Computed values

compound  space group  case  theory  remark  result  observed
Ti4N4SO  Cm, #8  -  PBEsol  -  effective mass of electrons 1.02 m_0  -
Si5C2Ge3  Cm, #8  -  r²SCAN  doubtful: it includes the strain energy of another functional's geometry  enthalpy of formation 0.22 eV/atom  -
Ge5Si3  P3m1, #156  neutral germanium vacancy defect (Vac_{Ge}) (site 1 of 5), 32-atom cell, Ge-rich growth conditions  PET-OMat-S (machine-learned potential)  -  formation energy 2.28 eV  -
PtSeTe  P3m1, #156  bismuth at the selenium position (Bi_{Se}), 1 out of 9  PET-MAD-S 1.6 (machine-learned potential)  -  energy of substitution 0.13 eV  -
In2SeS  R3m, #160  sheet, number of layers: 4  PET-MAD-S 1.6+D3(BJ) (machine-learned potential)  -  cleavage energy Ecl 0.29 J/m²  -
In3Ga2As5  I-4m2, #119  tellurium at the arsenic position (Te_{As}) (next to 4 In), 20% Te substitution  LAK  -  computed HOMO-LUMO gap 0.000 eV  -
Ti2PtNiSi2  Pmn2_1, #31  neutral platinum on the titanium site (Pt_{Ti}) (11-fold site), supercell of 24 atoms  PBEsol  -  electronic DOS in a window of about ±0.4 eV centered on the Fermi energy 0.594 states/eV per atom  -
W2S3Se  P-3m1  Br substituting for Se, 1 in 6  MACE-MPA-0+D3(BJ) (machine-learned potential)  -  energy of substitution 0.58 eV  -
bcc W  -  substitutional nickel impurity (Ni_{W}), 1 out of 32  r²SCAN  doubtful  energy of substitution 1.30 eV  -
Ag2PdSn  Pmn21  -  PBEsol  -  V/N 17.2 Å³/atom  -
HfWCN  P3m1, #156  neutral carbon vacancy defect (Vac_{C}), 36-atom supercell, referenced to the pure elements  r²SCAN  -  formation energy 2.54 eV  -
wurtzite CdTe  P6_3mc, #186  -  PET-OMat-S (machine-learned potential)  -  V/N 36.4 Å³/atom  CdTe (F-43m): volume 34.01 Å³/atom (diffraction)
GeSi5N8  Pm, #6  neutral germanium on the nitrogen site (Ge_{N}) (site 6 of 8), supercell of 28 atoms  PBE  -  average displacement of first-nearest-neighbor atoms away from the defect site 0.119 Å; maximum displacement of a host atom from its unrelaxed position 0.289 Å  -
SiGe  Ama2, #40  (100) facet, H-terminated 9.8 Å slab  r²SCAN  -  electron affinity (EA) 3.42 eV  -
TiNbN2  P-6m2, #187  -  MACE-MPA-0 (machine-learned potential)  without LO-TO splitting  highest Γ-point phonon frequency 559 cm-1  -
NbAsP  C2/m, #12  (100) facet, t_film = 8.0 Å  PET-OMat-S+D3(BJ) (machine-learned potential)  -  γ_surf 1.78 J/m²  -
YB6  Pm-3m, #221  (111) facet, t_film = 11.7 Å  PBEsol  -  electron work function 4.50 eV  YB6 (Pm-3m): work function 2.22 eV (extrapolated to 0 K; increases linearly with temperature, thermionic emission)
MgZn4CdO6  P3m1  -  r²SCAN  doubtful: it includes the strain energy of another functional's geometry  energy relative to the composition-weighted average of MgZn5O6 and MgCd5O6 in their P3m1 forms 19.80 meV/atom  -
In4AlGaN6  Cm  neutral N interstitial, 36-atom cell  HSE06  doubtful  computed maximum gap around the Fermi energy 0.486 eV  -
Ga4AlB3N4As4  P3m1  -  PET-OMat-S (machine-learned potential)  -  enthalpy of formation -0.20 eV/atom  -
Sc2In4AlGaN8  Amm2, #38  -  PET-OMat-S (machine-learned potential)  doubtful: the cells may differ in a second way, such as a distortion that only some of them made, so their differences needn't come from the stated change  enthalpy of formation -0.41 eV/atom  -
Bi2Te2Se  -  sheet  HSEsol  -  computed maximum gap around the Fermi energy 1.336 eV; computed HOMO-LUMO gap 1.336 eV  -
NaLi2PS4  I-4, #82  arsenic at the sulfur position (As_{S}), 1 out of 16  WC  -  total magnetization of the cell 1 μ_B; max. atomic spin moment ms 0.620 μ_B  -
SnSe2  -  sheet  PBEsol  -  unit-cell edge length a 3.804 Å; mean NN distance 2.710 Å; geometric thickness (center to center of the outermost atoms) 3.177 Å; average nearest-neighbor distance around Se (CN = 3) 2.710 Å  -